DFT results

Calculations on Li2TaNbO6 (Amm2) with HSE06@PBE yield a calculated electronic band gap of 5.40 eV.

Measurements on Ag3Sb (Pmm2) at ambient pressure find a volume of 18.69 Å³/atom (diffraction). Calculations on cubic Ag3Sb (Pm-3m) (at 10 GPa) with PET-OMat-S (machine-learned potential) yield an atomic volume of 17.9 Å^3/atom.

Calculations on trigonal ScIn2YN4 (P3m1) (-1.5% biaxial strain in the (11-20) plane) with MACE-MPA-0+D3(BJ) (machine-learned potential) yield a strain-induced change in total energy of 2.808 meV/atom and a mean in-plane stress σ_∥ (positive = tensile) of -1.853 GPa.

With PW91, we obtain for Ni2GeSi (Pmn21) (+2% biaxial strain in the (010) plane) a DOS within ~0.2 eV of E_F of 0.293 states/eV per atom.

With MACE-MPA-0 (machine-learned potential), we obtain for cubic HfZr3S8 (P-43m) an atomic volume of 20.8 Å^3/atom.

Calculations on W2IrNi (Pmmm) with PET-OMat-S (machine-learned potential) yield a Voigt–Reuss–Hill shear modulus of 114.7 GPa, a Young's modulus (Voigt–Reuss–Hill average) of 303.1 GPa, a Poisson's ratio from the Hill-averaged bulk and shear moduli of 0.321, a v_L (polycrystal) of 4.934 km/s, a polycrystalline transverse sound velocity of 2.534 km/s and a Debye temperature Θ_D from the average sound velocity of 347.5 K.

Calculations on trigonal HgZnS2 (P3m1) (+1% biaxial strain in the (10-10) plane) with DFT (PBEsol) yield an atomic volume of 22.4 Å^3/atom.

With PET-OMat-S (machine-learned potential), we obtain for orthorhombic TaCoCu (Cmcm) an atomic volume of 13.2 Å^3/atom.

Calculations on tetragonal K2NiO2 (I4/mmm) with r2SCAN meta-GGA yield a magnetic moment of 0.40 μB/atom.

Experiment gives CdS (wurtzite, P63mc) a band gap of 2.42 eV (at Γ). With HSE06 hybrid DFT, we obtain for rock-salt CdS (Fm-3m) a calculated direct band gap of 2.639 eV.

When unstrained IrAl (Pm-3m) is measured, the density is 13.709 g/cm³ (X-ray). Calculations on trigonal IrAl (P3m1) (-2% biaxial strain in the (0001) plane) with DFT (PBE) yield a lattice constant a of 2.805 Å, a unit-cell edge length c of 16.69 Å, a density of 12.80 g/cm³, an average nearest-neighbour interatomic distance of 2.565 Å, a shortest bond length from Ir to its first coordination sphere of 2.531 Å and a largest Ir–ligand distance in the first coordination shell of 2.862 Å.

With PBE+D3, we obtain for ceria (CeO2) (+0.5% biaxial strain in the (001) plane) a strain-induced change in total energy of 0.687 meV/atom and a mean in-plane stress σ_∥ (positive = tensile) of 1.881 GPa.

Calculations on trigonal CdHgTe2 (P3m1) with PET-OMat-S (machine-learned potential) yield a Voigt–Reuss–Hill shear modulus of 13.09 GPa, a Young's modulus (Voigt–Reuss–Hill average) of 34.48 GPa, a C11 of 50.49 GPa, a C12 of 26.05 GPa, a C13 of 17.75 GPa and a C33 of 58.71 GPa.

With PBE0@PBE, we obtain for γ-Ge3N4 a calculated direct band gap of 4.204 eV.

Experiment gives unstrained Pd4Se (P-421c) a density of 10.74 g/cm³ (pycnometry). Experiment gives unstrained Pd4Se (tetragonal, P-421c) a = 5.234, c = 5.647 Å. Calculations on Pd4Se (P-421c) (+0.5% biaxial strain in the (001) plane) with r2SCAN meta-GGA yield a lattice constant a of 5.304 Å, a unit-cell edge length c of 5.658 Å, a density of 10.53 g/cm³, an average nearest-neighbour interatomic distance of 2.479 Å, a shortest bond length from Pd to its first coordination sphere of 2.479 Å and a largest Pd–ligand distance in the first coordination shell of 3.163 Å.

Calculations on tetragonal PrLiOS (P4/nmm) with CHGNet 0.3.0 (machine-learned potential) yield a C44 of 16.90 GPa, a Poisson's ratio from the Hill-averaged bulk and shear moduli of 0.341, a v_L (polycrystal) of 4.337 km/s, a polycrystalline transverse sound velocity of 2.128 km/s and a Debye temperature Θ_D from the average sound velocity of 275.1 K.

With DFT (PBE), we obtain for hexagonal WSiC2 (P63mc) (-3% uniaxial strain along [11-20]) a lattice constant a of 3.109 Å, a unit-cell edge length c of 11.31 Å, a density of 8.445 g/cm³, an average nearest-neighbour interatomic distance of 1.926 Å, a shortest bond length from W to its first coordination sphere of 2.022 Å and a largest W–ligand distance in the first coordination shell of 2.140 Å.

In the lab, SrSe (Fm-3m) shows a band gap of 3.81 eV (single crystal, optical spectra). Calculations on NaCl-type SrSe with HSE06@PBE yield a calculated electronic band gap of 3.19 eV.

With DFT (PBEsol), we obtain for tetragonal Sb4AlP2As3 (I-4m2) a formation energy of 0.25 eV atom⁻¹.

Calculations on CdI2-type HfSe2 (+0.8% biaxial strain in the (0001) plane) with PBE+D3(BJ) yield an atomic volume of 24.5 Å^3/atom.

With DFT (PBEsol), we obtain for monoclinic AlNbO4 (C2/m) (-1% uniaxial strain along [001]) (remark: doubtful) a hole conductivity effective mass (directional harmonic mean) of 2.931 m₀.

In the lab, KCl (Fm-3m) shows a bulk modulus of 17.4 GPa (rocksalt, 293 K). Calculations on KCl with DFT-LDA yield a bulk modulus K of 25 GPa.

Experimentally, NiMn (P4/mmm) has a volume of 11.89 Å³/atom (diffraction). Calculations on rhombohedral NiMn (R-3m) with PET-OMat-S (machine-learned potential) yield an atomic volume of 10.7 Å^3/atom.

With PBE+D3(BJ), we obtain for trigonal HfSSe (P-3m1) (P-3m1 order with 38% unlike pairs) a density of 7.004 g/cm³, an average nearest-neighbour interatomic distance of 2.579 Å, a lattice constant a of 3.659 Å and a unit-cell edge length c of 23.68 Å.

Measurements on unstrained ZnF2 (P42/mnm) find a volume of 11.56 Å³/atom (293 K, diffraction). Calculations on rutile ZnF2 (+3% uniaxial strain along [001]) with DFT-LDA yield an atomic volume of 11.2 Å^3/atom.

With DFT-LDA, we obtain for trigonal AuBi (P3m1) (on the lattice of AuIn) a DOS within ~0.4 eV of E_F of 0.463 states/eV per atom.

When unstrained Mg3Sb2 (P-3m1) is measured, the volume is 26.18 Å³/atom (diffraction). With DFT-LDA, we obtain for anti-La2O3-type Mg3Sb2 (-3% biaxial strain in the (10-10) plane) an atomic volume of 24.1 Å^3/atom.

With PET-OMat-S (machine-learned potential), we obtain for monoclinic Ir3PdGeSi3 (Pm) an atomic volume of 15.1 Å^3/atom.

Calculations on YScGaN3 (P3m1) (-2.4% biaxial strain in the (0001) plane) with DFT (PBEsol) yield a low-frequency dielectric constant of 45.3.

With PBE0@PBE, we obtain for HgCd3S3Se (P3m1) (on the lattice of HgZn3S3Se) a calculated direct band gap of 1.941 eV.

Experiment gives unstrained Fe0.25Co0.25Ni0.25Pt0.25 (alloy, Fm-3m) a saturation moment per atom of 1.456 μB (50 K, isothermal magnetization curve). Calculations on orthorhombic FeCoPtNi (Pmm2) (+1.6% uniaxial strain along [010]) with DFT (PBEsol) yield a magnetic moment of 1.36 μB/atom.

Measurements on CO2 (Pa-3) find a volume of 14.82 Å³/atom (150 K, diffraction). With PET-OMat-S (machine-learned potential), we obtain for hexagonal CO2 (P6422) an atomic volume of 8.3 Å^3/atom.